DFT results

According to r²SCAN, hydrogen at the oxygen position (site 4 of 4) in F1 Fe1 Na1 O4 S1 (P-1, triclinic) (1 out of 16) has a length of lattice vector a of 5.560 Å, a length of lattice vector b of 5.396 Å, a unit-cell edge length c of 7.146 Å, an average distance from the dopant site to its nearest neighbor of 1.547 Å and a change in average atomic volume of 0.133 %.

At the HSE level, I2 Rb1 Tl1 (R-3m, rhombohedral) shows a length of lattice vector a of 5.149 Å and a unit-cell edge length c of 25.23 Å.

According to r²SCAN, manganese at the ruthenium position in Ru1 Ta5 (P4/mmm, tetragonal) (1 out of 4) has a length of lattice vector a of 3.212 Å, a unit-cell edge length c of 9.929 Å, an average of the 8 shortest interatomic distances from the doping site of 2.733 Å and a change in average atomic volume of -0.553 %.

Measurements on Ba2 Cd1 Se3 (Pnma) find a = 9.225, b = 4.482, c = 17.871 Å (on the paper's own axes). At the r²SCAN level, Ba2 Cd1 Se3 (Pnma, orthorhombic) shows a length of lattice vector a of 9.313 Å, a length of lattice vector b of 4.527 Å and a unit-cell edge length c of 18.05 Å.

At the r²SCAN level, boron at the nitrogen position (next to 3 Ta and 2 Y) in N4 Ta2 Y1 (Cmcm, orthorhombic) (1 out of 24) shows a length of lattice vector a of 3.123 Å, a length of lattice vector b of 10.21 Å, a unit-cell edge length c of 10.35 Å, an average of the 5 shortest interatomic distances from the doping site of 2.263 Å and a change in average atomic volume of 0.979 %.

At the r²SCAN level, ordered TaNiGe0.5Si0.5 (Pmc21, orthorhombic) shows a length of lattice vector a of 3.704 Å, a length of lattice vector b of 7.086 Å, a unit-cell edge length c of 6.224 Å, a theoretical density of 11.79 g/cc, a mean NN distance of 2.413 Å and a shortest interatomic contact of 2.268 Å.

At the r²SCAN level, In substituting for Sb in Ba6PtSb2 (P31m) (1 in 6) shows a length of lattice vector a of 9.122 Å, a unit-cell edge length c of 5.011 Å, an average of the 9 shortest interatomic distances from the doping site of 3.652 Å and a change in average atomic volume of 0.466 %.

According to GGA-PBEsol, zirconium at the titanium position in a sheet of S2 Ti1 (1 out of 12) has a length of lattice vector a of 3.377 Å, a geometric thickness (center to center of the outermost atoms) of 2.904 Å, an average of the 6 shortest interatomic distances from the doping site of 2.515 Å and a change in the in-plane area per atom of 1.592 %.